According to r²SCAN, orthorhombic BiInTi₆ (space group Amm2) has a d(log moment)/d(log volume) of 2.71 and a bulk modulus of 99.0 GPa.
According to r²SCAN, antiperovskite ZnCo₃N has a d(log moment)/d(log volume) of 0.95 and a bulk modulus of 221 GPa.
At the r²SCAN level, Ni3Cu (space group Imm2) shows a d(log moment)/d(log volume) of 0.96 and a bulk modulus of 203 GPa.
According to r2SCAN+U+rVV10, monoclinic C₂H₆NiO₆ (space group P2₁/c) has a d(log moment)/d(log volume) of 0.00 and a bulk modulus of 35.7 GPa.
At the r²SCAN level, Heusler VCo₂Si shows a d(log moment)/d(log volume) of 0.22 and a bulk modulus of 241 GPa.
According to r²SCAN, tetragonal IrNi₃Y₂Ge₄ (space group P4̄m2) has a d(log moment)/d(log volume) of 7.06 and a bulk modulus of 139 GPa.
At the r²SCAN level, tetragonal Cu₂BaBS₄ (space group I4̄2m) shows a d(log moment)/d(log volume) of 4.44 and a bulk modulus of 72.1 GPa.
According to r²SCAN, orthorhombic MnTiP (space group Pnma) has a d(log moment)/d(log volume) of 2.46 and a bulk modulus of 164 GPa.
At the r²SCAN level, monoclinic Ru₃Cu₂O₈ (space group C2/m) shows a d(log moment)/d(log volume) of 1.49 and a bulk modulus of 144 GPa.
According to r²SCAN, monoclinic SnCu₃O₄ (space group Cm) has a d(log moment)/d(log volume) of -0.09 and a bulk modulus of 56.5 GPa.
According to r²SCAN, tetragonal Pt₉MnTi₂ (space group P4/mmm) has a d(log moment)/d(log volume) of 0.30 and a bulk modulus of 245 GPa.
At the r²SCAN level, CaN2 (space group C2/c) shows a d(log moment)/d(log volume) of 0.96 and a bulk modulus of 76.5 GPa. Experimentally, CaN2 (I4/mmm) has a bulk modulus of 89 GPa (298 K, synchrotron powder XRD in a diamond-anvil cell).
According to r²SCAN, orthorhombic Ir₃Co₇ (space group Amm2) has a d(log moment)/d(log volume) of 0.80 and a bulk modulus of 214 GPa.
At the r²SCAN level, tetragonal In₄PdSc₅ (space group P4/mmm) shows a d(log moment)/d(log volume) of -0.11 and a bulk modulus of 76.9 GPa.
According to r²SCAN, hexagonal In₆SrBa₄ (space group P6̄m2) has a d(log moment)/d(log volume) of 0.57 and a bulk modulus of 28.4 GPa.
At the r2SCAN+U level, triclinic V₆CuO₁₅ (space group P1) shows a d(log moment)/d(log volume) of -0.62 and a bulk modulus of 82.5 GPa.